Simulation summary

GaAlBiScO6 (R3) by DFT (PBEsol) => static εr 27.1
SnCdS2 (R3m) by LDA+SOC => calculated direct band gap 0.858 eV
SnTiF8 (Cmmm), two-dimensional structure, 2-layer-thick film by PBE+D3(BJ) => average nearest-neighbor distance ⟨dNN⟩ 1.890 Å, vertical distance between the top and bottom atoms 7.907 Å, average interlayer distance d 4.127 Å
W3S4Se2 (Cm), sheet, 1 layer by PBE+D3(BJ) => formation energy from the elements -0.72 eV atom⁻¹
Mo3W2S3Se7 (Cm), two-dimensional structure, 1L nanosheet by r2SCAN meta-GGA (remark: doubtful) => ionization energy 5.67 eV
Ni3Fe2Mn (Pmmm) by MACE-MPA-0 (machine-learned potential) => formation energy from the elements -0.05 eV atom⁻¹
TaS2 (R-3m) by PBE+D3(BJ) => length of lattice vector a 3.329 Å, c 17.83 Å, mass density 7.133 g/cc, average nearest-neighbor distance ⟨dNN⟩ 2.467 Å, average interlayer distance d 5.943 Å; vs observed: TaS2 (β, hexagonal): density = 7.05 g/cm³
ordered Ga0.2Al0.8Sb (Imm2), (100) facet, 8.7 Å thick by r2SCAN meta-GGA => E_vac − E_CBM 4.05 eV
α-MnTe (P63/mmc) by DFT-LDA (remark: not the ground state) => net magnetic moment μ 2.02 μB per atom
Cu7InO4 (P2/m), N-on-O substitution (4-fold site), 1-in-8 replacement by DFT (PBEsol) => length of lattice vector a 4.338 Å, b-axis lattice constant 5.727 Å, c 6.667 Å, mean distance between the dopant and its 4 nearest neighbours 1.808 Å, relative variation of the volume per atom -1.314 %
GeSi2O6 (C2) by HSE06@PBE => calculated electronic band gap 6.69 eV
Ag3Mg (I4/mmm), (100) facet, 6.1 Å thick by DFT (PBE) (remark: doubtful) => D(E) averaged from about 0.2 eV below to about 0.2 eV above EF 0.314 states/eV per atom
Au2O3 (Fdd2), (010) facet, 12.8 Å thick by HSE06@PBE => calculated electronic band gap 1.28 eV
MgTlH3 (Pm-3m), Cd substituting for Tl, 1 in 8 by WC (remark: doubtful) => total spin magnetic moment of the cell 0.378 μ_B, maximum site-projected spin moment 0.120 μ_B
ThIrGa (P31m), Ag substituting for Ir (next to 3 Ga and 6 Th), 1 in 9 by r2SCAN+SOC (remark: doubtful: it includes the strain energy of another functional's geometry) => substitution energy E_sub 1.80 eV
beta-WP2, (010) facet, 11.1 Å thick by DFT (PBE) => work function 4.98 eV
Hf2GeSi3 (C2), (100) surface, 6.6 Å film by DFT (PBEsol) => work function 4.14 eV
CrTi2N3 (Immm), (010) facet, 4.2 Å thick by DFT (PBE) => D(E) averaged from about 0.2 eV below to about 0.2 eV above EF 0.429 states/eV per atom, degree of spin polarisation around EF 2.18 %, maximum site-projected spin moment 2.169 μ_B
AlInSc3N5 (I4mm), (110) facet, 4.4 Å thick by RPBE => calculated direct band gap 0.882 eV
WMoP2Cl2 (P3m1), neutral P vacancy (next to 3 Mo), 24-atom cell by PBE+D3(BJ) (remark: doubtful) => total spin magnetic moment of the cell 0.235 μ_B, maximum site-projected spin moment 0.064 μ_B
GeTiO3, two-dimensional structure by DFT (PBE) => E_vac − E_CBM 3.89 eV
CsCl-type MnNi, neutral Ni on the Mn site, supercell size: 32 atoms by r2SCAN meta-GGA => D(E) averaged from about 0.4 eV below to about 0.4 eV above EF 0.488 states/eV per atom, degree of spin polarisation around EF -29.94 %, total spin magnetic moment of the cell 71.58 μ_B, maximum site-projected spin moment 3.822 μ_B
Bi2Sb2S3Te3 (Cm) by DFT (PBEsol) => shortest nearest-neighbor distance 2.598 Å
BiCuS2 (Pnma) by DFT (PBEsol) => length of lattice vector a 6.165 Å, b-axis lattice constant 3.879 Å, c 14.18 Å, mass density 6.595 g/cc, average nearest-neighbor distance ⟨dNN⟩ 2.350 Å, mean bond length at the Bi site for 3-fold coordination 2.644 Å; vs observed: a = 6.141, b = 3.919, c = 14.524 Å (diffraction, on the paper's own axes), density = 6.38 g/cm³ (emplectite)